r2SCAN+D3(BJ) run on BiSbSTe2 (Cm), -1% uniaxial strain along [010] finished: cell length a = 20.36 Å, unit-cell edge length b = 4.158 Å, unit-cell parameter c = 7.318 Å, mass per unit volume = 6.672 g cm⁻³, ⟨d_NN⟩ = 2.889 Å, smallest first-neighbour distance of tellurium = 2.919 Å
r2SCAN run on magnesium tetraphosphide (P21/c, No. 14), at a pressure of 10 GPa finished: cell length a = 4.927 Å, unit-cell edge length b = 4.894 Å, unit-cell parameter c = 7.311 Å, mass per unit volume = 2.832 g cm⁻³, ⟨d_NN⟩ = 2.212 Å, smallest first-neighbour distance of magnesium = 2.511 Å [expt.: MgP4 (CdP4 type, P21/c) at ambient pressure: density = 2.56 g/cm³ (powder, directly measured density); MgP4 (P21/c): a = 5.144, b = 5.085, c = 7.526 Å (on the paper's own axes)]